Crystal; Space group; Method; Cell volume per atom [Å3/atom]; lab value
LiMnRuBr6; R3, No. 146; r2SCAN+U+rVV10; 25; -
KMn4AsS3; I4mm, No. 107; r²SCAN; 22; -
Cs5AuSn4; P4/n, No. 85; r²SCAN; 52; -
BiOsO4; P2/c, No. 13; r²SCAN; 13; -
Zr3Os3Si2B; P-62m, No. 189; r²SCAN; 15; -
SrCaLa; P-3m1, No. 164; r²SCAN; 46; -
LuCo4B4; P42/nmc; PBE; 10; -
Na2CdTe2; P-4m2, No. 115; HSEsol; 34; -
Ca2CrN3; P-1, No. 2; r²SCAN; 14; volume = 13.78 Å³/atom (173 K, diffraction)
BTO; P41, No. 76; PBE; 13; BaTiO3 (R3m): volume = 12.84 Å³/atom (diffraction)
Nd3(OH)9·4H2O; Pm, No. 6; r2SCAN+rVV10; 9; -
CaCo2B2; I4/mmm, No. 139; r²SCAN; 12; -